Computed values

CoNiGa2 (P4/mmm), 1/1 SL; DFT (PBEsol); volume per atom 11.7 Å^3/atom
In4AlBP2Bi4 (C222), 2/2 SL; PET-OMAD-S (machine-learned potential); ΔH_f 0.17 eV/atom
BaSrSb4 (Pm), 1/1 SL; HSE06 hybrid DFT (remark: doubtful: it includes the strain energy of another functional's geometry); ΔH_f -0.80 eV/atom
Zr2Ta2FeCo (P422), 2 + 2 superlattice; DFT-LDA; calculated bandgap energy 0.00 eV
TiVB2 (C2/m), 2/2 SL; r2SCAN meta-GGA; mean density of states in a window of roughly ±0.4 eV centred on E_F 0.442 states/eV per atom
Ge2SeTe, two-dimensional crystal, untwisted bilayer, Se over deeper-lying Ge; rev-vdW-DF2; calculated bandgap energy 0.00 eV
VAu2 (Immm); DFT (PBEsol); mean density of states in a window of roughly ±0.4 eV centred on E_F 1.034 states/eV per atom; spin polarisation near the Fermi level 64.42 %; maximum atom-resolved spin moment 1.496 Bohr magnetons
Ir3Rh3Sn2 (R-3m), 1/1 SL; DFT-LDA; mean density of states in a window of roughly ±0.4 eV centred on E_F 1.082 states/eV per atom
SnHgSe2, sheet, two layers, parallel, Se over Se; r2SCAN+rVV10 (remark: doubtful: the gap is so narrow that the bands may be crossed or inverted); calculated bandgap energy 0.09 eV
Sc4Mn2Fe2Si3Ge (Pm), 2 + 2 superlattice; r2SCAN meta-GGA; magnetization M 0.97 μB/atom
Li2Au2SeS (C2/m), 2/2 SL; DFT (PBEsol); directionally averaged hole effective mass (harmonic mean) 0.402 m0
Ca6SiGeO2 (P4/mmm), 2/2 SL; r2SCAN meta-GGA; volume per atom 20.8 Å^3/atom
gold (Au) (Im-3m); DFT (PBEsol); volume per atom 17.3 Å^3/atom; vs measured: Au (Fm-3m): volume 16.96 Å³/atom (diffraction)
TaCo2 (Fd-3m); HSE06 hybrid DFT; calculated bandgap energy 0.00 eV
tin disulfide (SnS2) (I-42d); PET-OMat-S (machine-learned potential); volume per atom 30.9 Å^3/atom
Cr3Fe3N2 (P321), 1/1 SL; MACE-MPA-0 (machine-learned potential); B_0 207 GPa